First-principles data

Experimentally, AuTi (Pmma) has an ordered moment of 0.15 μB (orthorhombic Pmma, for Ti, neutron diffraction). When B19 AuTi martensite is calculated with HSE12s, the density of states within about 0.2 eV of the Fermi energy is 0.530 states/eV per atom, the spin polarization around the Fermi energy is -16.00 % and the largest local spin magnetic moment μ_spin is 1.212 Bohr magnetons. We ran optB88-vdW on an isolated sheet of CrAg₂Br₆ [R3̄, no. 148] (layer count 2) and found that its density of states within about 0.2 eV of the Fermi energy is 1.042 states/eV per atom, its spin polarization around the Fermi energy is 21.02 % and its largest local spin magnetic moment μ_spin is 2.871 Bohr magnetons. When the WCa₃N₃(0001) surface [P6₃/m, no. 176] (7.5 Å thick) is calculated with DFT-HSE06, the density of states within about 0.2 eV of the Fermi energy is 0.216 states/eV per atom. When the Cu₄NiCo(112̄0) surface [P3m1, no. 156] (5.0 Å thick) is calculated with DFT-HSE06, the density of states within about 0.2 eV of the Fermi energy is 0.245 states/eV per atom, the spin polarization around the Fermi energy is -4.76 % and the largest local spin magnetic moment μ_spin is 2.257 Bohr magnetons.